Formula  Space group  System  measured  Functional  Remark  Volume [Å³/atom]
NbSnSe3Te  P3m1  -  -  LDA  -  23.1
Fe4Se3Te  Pmm2  +2% biaxial strain in the (001) plane  -  SevenNet-l3i5 (machine-learned potential)  -  16.6
orthorhombic TiPtSi2  Pmmm  -  -  PET-OMAD-S (machine-learned potential)  doubtful: it relaxed to a cell whose proportions differ from the given one's by over 8%  13.8
orthorhombic Tl2ZnFeF7  Imma  -  -  PBE+U  -  16.2
rhombohedral NaClF2  R-3m  -  -  PBEsol+D3  -  15.2
rocksalt indium monotelluride  -  uniaxially strained by -2% along [001]  unstrained InTe (Fm-3m): volume = 29.22 Å³/atom (diffraction)  PBE+D3(BJ)  -  29.5
1T-HfSe2  P-3m1  -3% biaxial strain in the (0001) plane  -  rev-vdW-DF2  -  24.1
RuNiGa2  P4/mmm  at 6 GPa  -  PET-OMat-S (machine-learned potential)  -  12.8
Na2SrSiS4  I-4  -  -  PET-MAD-S 1.6 (machine-learned potential)  -  24.9
orthorhombic ordered PbS0.5Se0.5  Pmm2  -  -  SevenNet-0 (machine-learned potential)  -  28.7
Pt2ZnAg  P4/mmm  -  -  MACE-MPA-0 (machine-learned potential)  -  15.7
hcp silver  P63/mmc  under biaxial strain of +0.75% in the (11-20) plane  unstrained Ag (P63/mmc): volume = 17.81 Å³/atom (diffraction)  rVV10  -  18.3
hexagonal ordered BaCuP0.5Sb0.5  P-6m2  under biaxial strain of +2% in the (0001) plane  -  PET-OMat-S (machine-learned potential)  -  27.4
trigonal Ge4Si3C  P3m1  -  -  PBEsol  -  18.7
2H-WSSe  -  -  -  PBE+D3(BJ)  -  18.5
hexagonal LaPt5  P6/mmm  -  volume = 18.42 Å³/atom (diffraction)  LAK  -  19.5